Crystal & Symmetry & Method & ΔH_f [eV atom⁻¹] & expt. \\
\hline
orthorhombic O9Re2V & Cmc21 & r²SCAN+rVV10 & -1.93 & - \\
trigonal Cd5STe4 & P3m1 & r²SCAN+rVV10 & -0.54 & - \\
orthorhombic Ho4NiRh3 & Pmmm & DFT (r2SCAN) & -0.83 & - \\
monoclinic Ge2Te3 & C2 & DFT (r2SCAN) & -0.05 & - \\
monoclinic BaO8V3 & P21/m & r²SCAN+U+rVV10 & -2.66 & - \\
orthorhombic IrY3 & Pnma & DFT (r2SCAN) & -0.60 & - \\
triclinic AsSSi & P-1 & vdW-DF3-opt2 & -0.31 & - \\
tetragonal Ba2MoNpO6 & I4/m & r²SCAN+U & -3.09 & - \\
NTi2Zn MAX phase & - & DFT (r2SCAN) & -1.14 & - \\
trigonal Al2Ge2O8Sr & P-3 & DFT (r2SCAN) & -2.67 & - \\
tetragonal rhodium dioxide & P42/mnm & DFT (r2SCAN) & -0.96 & formation enthalpy = -244.9 kJ/mol (powder, 298.15 K, solid-state EMF cell) \\
orthorhombic La3PSe2 & Immm & DFT (r2SCAN) & -2.17 & - \\
cubic BeCu15 & Im-3m & DFT (r2SCAN) & 0.00 & - \\
tetragonal strontium nickel molybdate & - & r²SCAN+U & -2.50 & formation enthalpy = -2418 kJ/mol (powder, 298.15 K, drop solution calorimetry) \\
orthorhombic BaGe4Rh2S6 & Pbca & r²SCAN+rVV10 & -0.90 & - \\
LaNiSi2 & Cmcm & DFT (r2SCAN) & -0.83 & - \\
CsBO2 & R-3c & DFT (r2SCAN) & -2.43 & formation enthalpy = -972 kJ/mol (298 K) \\
NaCa2 & P4/nmm & DFT (r2SCAN) & 0.03 & - \\
trigonal barium zincate & P3121 & DFT (r2SCAN) & -2.26 & - \\
NaNi4P3 & P4/mmm & DFT (r2SCAN) & -0.56 & - \\
B19 MoPt & - & revTPSS & -0.34 & - \\
inverse perovskite lithium barium hydride & - & DFT (r2SCAN) & -0.63 & - \\
Ba4Nb2O9 & P63/m & DFT (r2SCAN) & -3.15 & - \\
CeCr2Si2C & P4/mmm & DFT (r2SCAN) & -0.44 & - \\